{"compound": "CuInO2 (copper indium oxide)", "space_group": "P3m1", "method": "DFT-r2SCAN", "remark": "doubtful: it includes the strain energy of another functional's geometry", "formation energy [eV per atom]": -0.99}
{"compound": "Hf2Au3In3", "space_group": "Amm2", "method": "DFT-PBEsol", "formation energy [eV per atom]": -0.27}
{"compound": "NbW3Ge2Si6", "space_group": "Cm", "method": "DFT-PBEsol", "formation energy [eV per atom]": -0.38}
{"compound": "Pb2TiMnO6", "space_group": "P4/mmm", "method": "WC", "formation energy [eV per atom]": -2.03}
{"compound": "TlInTe3", "space_group": "R3m", "method": "DFT (LDA)", "formation energy [eV per atom]": -0.17}
{"compound": "AgSbOSe", "space_group": "P3m1", "method": "DFT-PBEsol", "formation energy [eV per atom]": -0.19}
{"compound": "rhombohedral perovskite potassium metaniobate", "method": "DFT (LDA)", "formation energy [eV per atom]": -2.90, "lab value": "KNbO3 (orthorhombic perovskite, Amm2): formation enthalpy = -1336 kJ/mol (powder, 298 K, oxide melt solution calorimetry with thermochemical cycle)"}
{"compound": "MnNbSi2", "space_group": "P21", "method": "MACE-MPA-0 (machine-learned potential)", "formation energy [eV per atom]": -0.40}
{"compound": "FeBiGaO4", "space_group": "Imma", "method": "PBE+U", "formation energy [eV per atom]": -1.70}
{"compound": "TaCo2Al", "space_group": "P4/mmm", "method": "AM05", "formation energy [eV per atom]": -0.42}
{"compound": "PbSi4CGe4", "space_group": "Imm2", "method": "MACE-MPA-0 (machine-learned potential)", "formation energy [eV per atom]": 0.27}
{"compound": "ordered Mg0.625Cd0.375Te", "space_group": "P222", "method": "DFT-PBEsol", "formation energy [eV per atom]": -0.65}